DFT results

Within DFT-HSE06, SiGe₁₃ (space group I4̄m2, #119) is found to have a calculated lowest direct bandgap of 0.954 eV and a directionally averaged hole effective mass (harmonic mean) of 0.089 mₑ. Lu₂Zr₂O₇ (space group Fd3̄m, #227) (on the lattice of La2Zr2O7) was studied in DFT-r2SCAN, where its calculated lowest direct bandgap equals 3.165 eV. Within DFT (LDA), stibnite diantimony trisulfide (+2% uniaxial strain along [001]) is found to have a calculated lowest direct bandgap of 1.027 eV. Experimentally, unstrained Sb2S3 (Pnma) has a smallest direct gap of 1.72 eV (single crystal, direct, optical absorption). Na₂PtSe₂ (space group Cmc2₁, #36) (+2.4% uniaxial strain along [010]) was studied in AK13, where its calculated lowest direct bandgap equals 2.155 eV. Within DFT-HSE06, Ga₂PBi (space group P4̄m2, #115) (on the lattice of Ga2PSb) is found to have a calculated lowest direct bandgap of 0.190 eV. Within evGW@r2SCAN, TiIrZnAl (space group F4̄3m, #216) is found to have a calculated lowest direct bandgap of 1.133 eV. tetragonal YOF (space group P4/nmm) (+3% shear strain between [110] and [001]) was studied in DFT-PBEsol, where its calculated lowest direct bandgap equals 5.292 eV. Experiment gives unstrained YOF (R-3m) a band gap of 7.2 eV (powder). Within MS2, InGa3As4 (space group I-42m) (at 3 GPa) is found to have a calculated lowest direct bandgap of 0.762 eV. Experiment gives In0.25Ga0.75As (alloy, F-43m) a band gap of 1.18 eV (film, strained on GaAs, optical measurement). Within WC, half-Heusler LiZnAs (space group F-43m) (+2% uniaxial strain along [110], other dimensions held) is found to have a calculated lowest direct bandgap of 0.471 eV. In the lab, unstrained LiZnAs (F-43m) shows a band gap of 1.51 eV. ordered BeTe₀.₇₅Se₀.₂₅ (space group Amm2, #38) was studied in DFT-HSE06, where its calculated lowest direct bandgap equals 2.752 eV. Within AM05, AlBP₂ (space group P3m1, #156) (+2% uniaxial strain along [11-20], other dimensions held) is found to have a calculated lowest direct bandgap of 1.121 eV. Within DFT-r2SCAN, SrCa5O6 (space group C2/m) (-1.5% biaxial strain in the (001) plane) is found to have a calculated lowest direct bandgap of 4.314 eV.